{"compound": "Zr4HfS3Se7", "space_group": "No. 156", "method": "DFT-LDA", "remark": "doubtful: it includes the strain energy of another functional's geometry", "formation energy per atom [eV per atom]": -1.43}
{"compound": "NaBeAs", "space_group": "P63/mmc", "method": "DFT (PBEsol)", "remark": "doubtful", "orientationally averaged electronic relative permittivity ε_r,∞": 8.320, "zero-frequency electronic refractive index (directional average)": 2.885}
{"compound": "Al2CuRu3", "space_group": "No. 156", "method": "HSE06 hybrid DFT", "computed E_g [eV]": 0.00}
{"compound": "Bi12SnO20", "space_group": "I23", "method": "HSE06 hybrid DFT", "formation energy per atom [eV per atom]": -1.15}
{"compound": "W2Ta2S7Se", "space_group": "No. 156", "method": "r2SCAN meta-GGA", "DOS near E_F (about ±0.4 eV) [states/eV per atom]": 0.416}
{"compound": "B5N2P2As", "space_group": "No. 44", "method": "r2SCAN+D4", "remark": "doubtful", "orientationally averaged electronic relative permittivity ε_r,∞": 7.897, "zero-frequency electronic refractive index (directional average)": 2.810}
{"compound": "ZnAgCuGeS4", "space_group": "No. 82", "method": "DFT (PBEsol)", "remark": "without LO-TO splitting", "highest Γ-point phonon frequency [cm⁻¹]": 362}
{"compound": "C49 zirconium disilicide", "method": "MS-PBEl", "V/N [Å3/atom]": 16.7, "experimental value": "volume 16.71 Å³/atom (diffraction)"}
{"compound": "Rh3ZnGa2", "space_group": "P4/mmm", "method": "SCAN", "DOS near E_F (about ±0.2 eV) [states/eV per atom]": 0.207}
{"compound": "MnCoPtNi", "space_group": "Pmmm", "system": "-0.75% biaxial strain in the (001) plane", "method": "r2SCAN meta-GGA", "a-axis length [angstrom]": 3.686, "b [angstrom]": 3.714, "cell parameter along the c axis [angstrom]": 3.737, "density ρ [g/cm^3]": 11.93, "⟨d_NN⟩ [angstrom]": 2.616, "shortest Co–neighbor distance in the first coordination shell [angstrom]": 2.616}
{"compound": "chalcopyrite lithium aluminum telluride", "method": "PET-OMAD-S (machine-learned potential)", "formation energy per atom [eV per atom]": -0.66}
{"compound": "InCu2TlCl6", "space_group": "No. 148", "method": "DFT (PBEsol)", "c33 [GPa]": 20.80, "c44 [GPa]": 5.19, "isotropic Poisson ratio (VRH)": 0.393, "longitudinal acoustic velocity (polycrystalline average) [km s⁻¹]": 2.679, "transverse elastic wave velocity in the polycrystal [km s⁻¹]": 1.126, "Debye temperature (elastic) [K]": 126.4}
{"compound": "Cd3SbBr3", "space_group": "No. 6", "method": "MACE-MPA-0 (machine-learned potential)", "polycrystalline shear modulus in the Voigt-Reuss-Hill approximation [GPa]": 3.80, "E_Hill [GPa]": 10.39, "isotropic Poisson ratio (VRH)": 0.368, "longitudinal acoustic velocity (polycrystalline average) [km s⁻¹]": 2.078, "transverse elastic wave velocity in the polycrystal [km s⁻¹]": 0.951, "Debye temperature (elastic) [K]": 93.69}
{"compound": "AlB3As4", "space_group": "No. 160", "system": "pressure: 10 GPa", "method": "DFT (PBEsol)", "lowest zone-centre optic mode frequency (negative when imaginary) [cm⁻¹]": 54.53}
{"compound": "In2STe2", "space_group": "No. 44", "method": "r2SCAN meta-GGA", "B_0 [GPa]": 20}
{"compound": "ULi3O4", "space_group": "No. 139", "system": "uniaxial strain ∥ [100]: +3%, transverse dimensions constant", "method": "DFT (PBEsol)", "⟨d_NN⟩ [angstrom]": 2.061, "shortest O–neighbor distance in the first coordination shell [angstrom]": 1.992, "first-shell O bond distance (max.) [angstrom]": 2.289}
{"compound": "wurtzite magnesium selenide", "method": "r2SCAN+D3(BJ)-ATM", "static dielectric constant ε_0": 6.7}
{"compound": "Sc2S2Se", "space_group": "No. 71", "method": "TASK", "CBM effective mass [m_e]": 0.58}
{"compound": "PbCd3Se3Te", "space_group": "Pmm2", "system": "+3% biaxial strain in the (010) plane, other dimensions held", "method": "r2SCAN meta-GGA", "ΔE vs. the undeformed cell [meV atom⁻¹]": 16.11, "mean biaxial stress (tension positive) [GPa]": 2.456}
{"compound": "TaFePtPd", "space_group": "I-4m2", "method": "EAM (force field)", "remark": "doubtful: it relaxed to a cell whose proportions differ from the given one's by over 8%", "V/N [Å3/atom]": 14.6}
{"compound": "NiFe2Mn", "space_group": "No. 166", "method": "r2SCAN meta-GGA", "DOS near E_F (about ±0.2 eV) [states/eV per atom]": 0.771, "Fermi-surface average of v_F [10⁵ m/s]": 3.276, "spin polarization around the Fermi energy [%]": -57.60, "maximum site-projected spin moment [μ_B]": 3.457}
{"compound": "AuCo3Ca2", "space_group": "No. 166", "method": "PBEsol+DMFT", "largest persistent d-electron local moment in the paramagnet [μ_B]": 0.949, "instantaneous d-shell moment (maximum over sites) [μ_B]": 1.594, "quasiparticle mass renormalization": 3.370}
{"compound": "NbO", "space_group": "Pm-3m", "system": "+1% biaxial strain in the (110) plane", "method": "PBEsol+DMFT", "largest persistent d-electron local moment in the paramagnet [μ_B]": 0.111, "instantaneous d-shell moment (maximum over sites) [μ_B]": 1.585, "quasiparticle mass renormalization": 1.136}
{"compound": "Bi4AlIn4Sb", "space_group": "No. 1", "method": "DFT-LDA", "DOS near E_F (about ±0.4 eV) [states/eV per atom]": 0.091}
{"compound": "IrAuTe2", "space_group": "No. 166", "method": "PET-OMat-S (machine-learned potential)", "remark": "without LO-TO splitting", "highest Γ-point phonon frequency [cm⁻¹]": 216}
{"compound": "CaSWO6", "space_group": "No. 143", "method": "r2SCAN meta-GGA", "formation energy per atom [eV per atom]": -2.21}
{"compound": "Ge3Ga3Sb3SeS2", "space_group": "No. 157", "system": "uniaxially strained by -1% along [11-20]", "method": "rVV10", "lowest zone-centre optic mode frequency (negative when imaginary) [cm⁻¹]": 50.88}
{"compound": "InAu2Ag", "space_group": "No. 123", "method": "HSE06 hybrid DFT", "remark": "doubtful: the cell and its end members may not have kept one structure", "mixing enthalpy with respect to Pm-3m Ag3In and Pm-3m Au3In [meV atom⁻¹]": -36.18}
{"compound": "CuAu-ordered AgInSe2", "space_group": "P-4m2", "method": "r2SCAN meta-GGA", "computed E_g [eV]": 0.17, "experimental value": "AgInSe2 (I-42d): band gap 1.18 eV"}
{"compound": "LuAP", "space_group": "No. 11", "method": "r2SCAN meta-GGA", "remark": "without LO-TO splitting", "highest Γ-point phonon frequency [cm⁻¹]": 765}
{"compound": "CsBrF2", "space_group": "No. 194", "method": "BEEF-vdW", "V/N [Å3/atom]": 33.9}
{"compound": "Sn2VTa", "space_group": "No. 107", "system": "pressure: 1 GPa", "method": "r2SCAN meta-GGA", "V/N [Å3/atom]": 20.6}